{"formula": "CoNiFeCu", "sg": "Pmm2", "case": "+3% biaxial strain in the (001) plane", "xc": "DFT-r2SCAN", "net magnetic moment μ [μB per atom]": 1.33}
{"formula": "VZrPt2S8", "sg": "No. 156", "case": "under 0.5 GPa", "xc": "r²SCAN+D3(BJ)", "net magnetic moment μ [μB per atom]": 0.09}
{"formula": "Mn3NiAl4", "sg": "No. 69", "xc": "DFT-PBEsol", "net magnetic moment μ [μB per atom]": 0.71}
{"formula": "LaFeSnN", "sg": "No. 129", "case": "ferromagnetic (001) sheets with alternating magnetization", "xc": "DFT-HSE06", "net magnetic moment μ [μB per atom]": 0.00}
{"formula": "VSnPt2S8", "sg": "No. 156", "xc": "r²SCAN+D3(BJ)", "net magnetic moment μ [μB per atom]": 0.09}
{"formula": "CrRh2Te4", "sg": "No. 12", "xc": "BEEF-vdW", "net magnetic moment μ [μB per atom]": 0.47}
{"formula": "ScTi2Cr3", "sg": "No. 123", "xc": "rMS-RPBEl", "remark": "doubtful", "net magnetic moment μ [μB per atom]": 0.00}
{"formula": "Mn4FePtNi4", "sg": "No. 99", "xc": "AM05", "net magnetic moment μ [μB per atom]": 1.97}
{"formula": "Mn2Fe3GaS8", "sg": "R-3m", "xc": "DFT-PBEsol", "net magnetic moment μ [μB per atom]": 0.47}
{"formula": "UPS", "sg": "No. 139", "xc": "DFT (LDA)", "net magnetic moment μ [μB per atom]": 0.51, "expt.": "UPS (P4/nmm): saturation moment per atom 0.3467 μB (5 K, spontaneous moment from easy-axis magnetisation)"}
{"formula": "NbCo4Al3", "sg": "No. 139", "case": "(001) biaxial strain, ε = +1%", "xc": "DFT-PBEsol", "net magnetic moment μ [μB per atom]": 0.26}
{"formula": "Fe2TlTe3", "sg": "Cmcm", "case": "spins parallel", "xc": "DFT-r2SCAN", "net magnetic moment μ [μB per atom]": 0.96}
{"formula": "Cs2KTiF6", "sg": "No. 225", "case": "(111) biaxial strain, ε = -2.25%", "xc": "DFT-r2SCAN", "net magnetic moment μ [μB per atom]": 0.10}
{"formula": "FePt2Ag", "sg": "No. 123", "xc": "DFT-r2SCAN", "net magnetic moment μ [μB per atom]": 1.00}
{"formula": "NaSmSe2", "sg": "No. 166", "xc": "r²SCAN+SOC", "net magnetic moment μ [μB per atom]": 1.25}
{"formula": "Mn2Fe3Ni3", "sg": "R-3m", "xc": "DFT-r2SCAN", "net magnetic moment μ [μB per atom]": 2.23}